Calculated properties

r2SCAN meta-GGA predicts that LiPt2Zn [P4/mmm, tetragonal] has an E_form of -0.6 eV atom⁻¹. r²SCAN+rVV10 predicts that RaAg2SnTe4 [Ama2, orthorhombic] has an E_form of -0.6 eV atom⁻¹. r2SCAN meta-GGA gives NaMn2AsS [I4_1md, tetragonal] an E(lowest non-altermagnetic order) − E(lowest altermagnetic order) of 0.5 meV per magnetic atom, an average altermagnetic (AM) splitting of opposite-spin bands of 0.337 eV and a largest altermagnetic splitting between spin-up and spin-down bands of 0.77 eV. r²SCAN+U predicts that Na4CuNi3O8 [C2/m, monoclinic] has a calculated bandgap of 0.6 eV. r2SCAN meta-GGA gives Mn2Co3NiGe2 [I-42d, tetragonal] a maximum local magnetic moment of 3.39 μB, a magnetisation μ0M of 1.36 T, a Fermi-level spin polarization magnitude of 100 % and an energy of the lowest non-ferromagnetic order relative to the ferromagnetic state of 186.9 meV per magnetic atom. r2SCAN meta-GGA gives LiMoN2 [R3m, rhombohedral] an average volume per atom of 10 Å³ per atom. r2SCAN meta-GGA gives LiMgMnTe3 [Cm] a net magnetic moment μ of 0.7 Bohr magnetons per atom. r²SCAN+rVV10 predicts that CsTbZnSe3 [Cmcm, orthorhombic] has a ρ of 5.54 g/cm³ and an energy relative to competing phases of -25 meV per atom. Measurements on it find a density of 5.493 g/cm³ (orthorhombic, 153 K, X-ray density from lattice parameters). r²SCAN+rVV10 gives Ti5Se4S2Cl8 [P-1, triclinic] a ρ of 3.02 g/cm³, an energy relative to competing phases of 28 meV per atom and an E_coh per atom of 4.36 eV atom⁻¹. HSE06 hybrid DFT gives BaCuScTe3 [Cmcm, orthorhombic] a net magnetic moment μ of 0.0 Bohr magnetons per atom. r2SCAN meta-GGA predicts that GeReF8 [P4/mmm, tetragonal] has a net magnetic moment μ of 0.0 Bohr magnetons per atom. r2SCAN meta-GGA gives Pr2WN4 [Fd-3m, cubic] a ρ of 7.72 g/cm³ and an energy relative to competing phases of 361 meV per atom. HSE06 hybrid DFT gives Ba5Te3I4 [C2/m, monoclinic] a calculated smallest direct band-gap energy Eg,dir of 2.85 eV. DFT (PBE) gives NaReO4 [Cmcm] a ρ of 4.20 g/cm³, an energy relative to competing phases of -197 meV per atom and an E_coh per atom of 5.45 eV atom⁻¹. When NaReO4 (I41/a) is measured, the density is 5.39 g/cm³ (298 K). r²SCAN+rVV10 predicts that Sr2CuO2F2 [I4/mmm, tetragonal] has an average volume per atom of 14 Å³ per atom. r2SCAN meta-GGA gives Ag2BiSe2 [P-3m1, trigonal] a net magnetic moment μ of 0.0 Bohr magnetons per atom. DFT (PBE) gives Cs2Cr2Se3 [P2_1/m, monoclinic] an average volume per atom of 36 Å³ per atom. r2SCAN meta-GGA predicts that reidite-type HfSiO4 has an average volume per atom of 10 Å³ per atom. Experiment gives HfSiO4 (I41/amd) a volume of 10.73 Å³/atom (diffraction). DFT (PBE) gives NaLaSe2 [Fd-3m, cubic] an E_form of -1.8 eV atom⁻¹. r2SCAN meta-GGA predicts that ScCo5 [F-43m, cubic] has a maximum local magnetic moment of 1.96 μB, a magnetisation μ0M of 1.22 T, a Fermi-level spin polarization magnitude of 74 % and an energy of the lowest non-ferromagnetic order relative to the ferromagnetic state of 141.3 meV per magnetic atom. r2SCAN meta-GGA predicts that LuMn6Ga2Sn4 [P6/mmm, hexagonal] has a ρ of 7.98 g/cm³, an energy relative to competing phases of 4 meV per atom, an E_coh per atom of 3.48 eV atom⁻¹ and a total density of states (TDOS) at EF of 0.59 per eV per atom. DD-RSH-CAM with spin-orbit coupling gives monoclinic Y2O3 [C2/m] a calculated bandgap of 6.9 eV. In the lab, Y2O3 (cubic, Ia-3) shows a band gap of 5.6 eV. rev-vdW-DF2 predicts that CsKO [R-3m, rhombohedral] has a ρ of 3.71 g/cm³ and an energy relative to competing phases of 9 meV per atom. r2SCAN meta-GGA gives Ti2Ge3O10 [P-421m] a net magnetic moment μ of 0.0 Bohr magnetons per atom.